[r²SCAN+D3(BJ)-ATM] body-centered cubic Na, -0.75% (111) biaxial strain (remark: doubtful: the k-mesh, or the interpolation on it, may be too coarse): volume = 36.0 A^3/atom [lab value: unstrained Na (Im-3m): volume 39.49 Å³/atom (293 K, diffraction)]
[GGA-PBEsol] intermetallic Mn5Al in No. 123: volume = 10.9 A^3/atom
[GGA-PBEsol] lithium tantalum oxide (Li7TaO6) in No. 146, -1.2% (0001) biaxial strain: ε(0) = 12.6
[HSE06+D3(BJ)] TeSe2 in No. 166, +1% (0001) biaxial strain: theoretical direct band gap = 0.339 eV
[HSE] MoCu2 in P6/mmm: Debye temperature (elastic) = 421.5 K
[PET-OMAD-S+D3(BJ) (machine-learned potential)] CaAsS3 in No. 148: elastic stiffness constant C44 = 14.92 GPa, highest zone-center phonon frequency of the computed cell = 422.9 cm^-1, isotropic Poisson ratio (VRH) = 0.260
[HSE] indium manganese tin sulfide (In2MnSnS4) in No. 121: volume = 25.3 A^3/atom
[GFN1-xTB (tight binding)] Ga5AlP2As4 in No. 146, uniaxial ε_[1-100] = +3.6%, ε_⊥ = 0 (remark: without LO-TO splitting): highest-frequency Γ mode without LO–TO splitting = 347 cm^-1
[WC] intermetallic Ti3Ir2CoAl3 in No. 189: net magnetization = 0.04 Bohr magnetons per atom
[rigid-ion Morse (force field)] magnesium titanium oxide (MgTiO3) in No. 12 (remark: doubtful: it relaxed to a cell whose proportions differ from the given one's by over 8%): G_Hill = 54.80 GPa, VRH Young's modulus = 138.7 GPa, isotropic Poisson ratio (VRH) = 0.266, longitudinal sound velocity v_l (polycrystalline) = 7.048 km/s, isotropic aggregate V_S = 3.983 km/s, Debye temperature (elastic) = 583.4 K [lab value: MgTiO3 (R-3): Debye temperature 687 K (from elastic constants, from the density and sound velocities measured by Liebermann); MgTiO3 (ilmenite structure, R-3): longitudinal speed of sound 8.38 km/s (polycrystal), transverse speed of sound 4.49 km/s (polycrystal)]
[N12-SX] cubic ZnSe, at p = 1 GPa: volume = 22.5 A^3/atom [lab value: ZnSe (F-43m) at ambient pressure: volume 22.55 Å³/atom (diffraction)]
[r²SCAN] intermetallic PdAg3 in No. 221: mean magnitude of the group velocity on the Fermi surface = 9.818 10⁵ m/s, directionally averaged bare plasma frequency = 7.415 eV, orientation-averaged ρλ product = 9.993 10⁻¹⁶ Ω m²